Within HSE06, HfNiAuSi2 [I-4m2] is found to have a formation energy of -0.47 eV per atom.

A sheet of Po2Bi2S (two layers, parallel, Po over Bi) was studied in HSE06+D3, where its lattice constant a equals 4.287 Å, its mean distance to the nearest neighbour equals 3.039 Å, its height between the outermost atoms equals 17.49 Å and its spacing of the two layers' centres equals 10.38 Å.

Within r²SCAN, TiNiPt2Al2 [Amm2] is found to have a formation energy of -0.80 eV per atom.

Ni4Si [Cmmm] was studied in LDA, where its reflectance at 589 nm equals 57.93 %, its refractive index at 589 nm equals 2.470, its extinction coefficient at 589 nm equals 3.383, its refractive index at 193 nm equals 1.251 and its extinction coefficient at 193 nm equals 1.901.

Within MS-B86bl, AlInSe2 [Pmmn] (superlattice period 2 + 2) (remark: doubtful: the gap is so narrow that the bands may be inverted) is found to have a mean electron effective mass of 0.13 electron masses.

Within RPA@r2SCAN, Ta3Ag [P4/mmm] is found to have a formation energy of 0.23 eV per atom.

As measured, AgAlO2 (P63/mmc) has a volume of 11.09 Å³/atom (diffraction). Within PBEsol, AgAlO2 (silver aluminate) [P63/mmc] is found to have a volume of 11.0 Å³ per atom.

Within PET-OMAD-S (machine-learned potential), Zn2SeS [P4/nmm] (superlattice period 4 + 4) is found to have a volume of 17.1 Å³ per atom.